First-principles data

We ran PET-OMAD-S (machine-learned potential) on CaF2-type NiSi$_2$ (+1% uniaxial strain parallel to [111]) and found that its total energy per atom referenced to zero strain is 0.436 meV per atom and its σ (uniaxial, tension positive) is 1.206 GPa. When F5 Li2 O1 Ta1 (P3$_1$, No. 144) is calculated with SevenNet-l3i5+D3(BJ) (machine-learned potential), the C44 is 40.56 GPa, the Poisson's ratio (Voigt–Reuss–Hill average) is 0.233, the longitudinal wave velocity of the polycrystalline aggregate is 4.512 km/s, the aggregate shear-wave velocity V$_S$ is 2.663 km/s and the Θ$_D$ (elastic) is 395.1 K. We ran PBEsol on yttrium aluminum oxide (YAlO$_3$) (R$\bar{3}$c, No. 167) ((0001) in-plane biaxial strain of +1.5%) and found that its lowest zone-centre optic mode frequency (negative when imaginary) is 49.85 cm^-1. When CdSiSb2 (P4/mmm) (on the lattice of CuSiSb2) is calculated with PBE (remark: doubtful), the ⟨v$_F$⟩ is 10.68 10⁵ m/s. We ran PBE on BiSbS3 (R3m) and found that its calculated band gap is 0.38 eV. When α-CsSb is calculated with LDA, the volume is 43.9 Å^3/atom. In experiments on it, the volume is 46.16 Å³/atom (diffraction). When Al8P7Sb (Cm) is calculated with PET-OMat-S (machine-learned potential), the lowest zone-centre optic mode frequency (negative when imaginary) is 51.61 cm^-1. When the Lu-Zn compound Lu$_2$Zn$_{17}$ (R$\bar{3}$m, No. 166) is calculated with PBEsol, the average DOS within approximately ±0.4 eV of the Fermi level is 0.244 states/eV per atom. We ran PBE on niobium tungsten oxide (Nb$_3$WO$_8$) (C2/m, No. 12) (-0.75% uniaxial strain parallel to [010]) and found that its volume is 11.8 Å^3/atom. We ran LDA on C1 Mo1 N1 Nb1 (P3m1, No. 156) (+1.5% [0001] uniaxial strain, lateral dimensions fixed) and found that its calculated band gap is 0.00 eV. When Nb1 O4 S2 Sr2 Zr1 (I4/m, No. 87) is calculated with AM05, the D(E$_F$) is 0.195 states/eV per atom. When MnFePtPd (Pmmm) (at 2.5 GPa) is calculated with PBE, the magnetic moment per atom is 0.00 Bohr magnetons per atom. We ran PBE on As1 P1 Ta2 (Imm2, No. 44) (+3% uniaxial strain parallel to [010]) and found that its lowest zone-centre optic mode frequency (negative when imaginary) is 127.6 cm^-1. When S1 Se1 Sn2 (P4/mmm, No. 123) is calculated with PET-OMAD-S (machine-learned potential), the C44 is 8.90 GPa. We ran rev-vdW-DF2 on niobium tungsten tantalum silicide (NbW$_2$TaSi$_5$) (Cm, No. 8) and found that its formation energy per atom is -0.19 eV/atom. We ran LDA on Ge5 P6 Si1 (Cm, No. 8) (+2.4% [100] uniaxial strain, lateral dimensions fixed) and found that its calculated band gap is 0.25 eV. When 2H-WSe$_2$ (P6$_3$/mmc, No. 194) ((0001) in-plane biaxial strain of +1.2%) is calculated with GFN1-xTB (tight binding), the calculated band gap is 1.36 eV. In experiments on unstrained WSe2 (P63/mmc), the band gap is 1.2 eV (indirect). When Al3 P2 Sb1 (P3m1, No. 156) is calculated with PBEsol, the lattice parameter a is 4.022 Å, the lattice parameter c is 9.915 Å, the ρ is 3.163 g/cm3 and the average nearest-neighbor distance ⟨d$_{NN}$⟩ is 2.414 Å. When magnesium tin arsenide (MgSnAs$_2$) (R3m, No. 160) is calculated with r²SCAN, the volume is 27.7 Å^3/atom. We ran r²SCAN on half-Heusler TaFeSb (F$\bar{4}$3m, No. 216) and found that its C44 is 82.78 GPa, its Poisson's ratio (Voigt–Reuss–Hill average) is 0.278, its longitudinal wave velocity of the polycrystalline aggregate is 5.265 km/s, its aggregate shear-wave velocity V$_S$ is 2.919 km/s and its Θ$_D$ (elastic) is 374.4 K. We ran PBE on magnesium iron boride (Mg$_2$FeB$_6$) (C2/m, No. 12) and found that its ρ is 3.521 g/cm3, its average nearest-neighbor distance ⟨d$_{NN}$⟩ is 1.948 Å, its lattice parameter a is 8.546 Å, its unit-cell parameter b is 3.017 Å, its lattice parameter c is 6.218 Å and its β (conventional cell) is 95.05 degrees. When rock-salt TaC is calculated with PBEsol, the volume is 11.0 Å^3/atom. When TaC (Fm-3m) is measured, the volume is 11.04 Å³/atom (diffraction). When tetragonal SrHfO$_3$ (I4/mcm, No. 140) is calculated with SevenNet-l3i5 (machine-learned potential), the formation energy per atom is -3.39 eV/atom. Experiment gives SrHfO3 (Pnma) a formation enthalpy of -1784 kJ/mol (298 K, Kubaschewski's thermochemical tables). When Be1 O4 S1 (F$\bar{4}$3m, No. 216) is calculated with MACE-MPA-0 (machine-learned potential), the volume is 15.0 Å^3/atom. Experimentally, Be1 O4 S1 (I-4) has a volume of 11.59 Å³/atom (diffraction). When silver scandium fluoride (AgScF$_4$) (P4/mmm, No. 123) (pressure: 8 GPa) is calculated with PBEsol, the (V − V$_0$)/V$_0$ is -10.34 %. We ran LDA on Al1 As1 In1 Sb1 (R3m, No. 160) (remark: without LO-TO splitting) and found that its ω$_{max}$(Γ) is 351 cm^-1. When gallium aluminum antimonide (Ga$_5$AlSb$_6$) (C222, No. 21) is calculated with PBE, the lattice parameter a is 6.219 Å, the unit-cell parameter b is 18.65 Å, the lattice parameter c is 6.221 Å, the ρ is 5.090 g/cm3, the average nearest-neighbor distance ⟨d$_{NN}$⟩ is 2.692 Å and the min. Al–1NN distance is 2.697 Å. When Li2MgBi (P4/mmm) is calculated with PBEsol, the average DOS within approximately ±0.2 eV of the Fermi level is 0.252 states/eV per atom and the ⟨v$_F$⟩ is 8.272 10⁵ m/s. When Br3 Cl3 Cs2 Sn2 (Cm, No. 8) is calculated with LDA, the bulk modulus B$_0$ is 28 GPa. When Al1 As1 Ga1 Sb1 (Pmm2, No. 25) is calculated with PET-OMAD-S (machine-learned potential), the Θ$_D$ (elastic) is 292.5 K. When Cd2 Pb1 S1 Se2 (P$\bar{3}$m1, No. 164) is calculated with PBE, the lowest zone-centre optic mode frequency (negative when imaginary) is 25.27 cm^-1. We ran LDA on C1 Si4 Sn3 (Pm, No. 6) (pressure: 1 GPa) (remark: doubtful: the k-mesh, or the interpolation on it, may be too coarse) and found that its average DOS within approximately ±0.2 eV of the Fermi level is 0.212 states/eV per atom.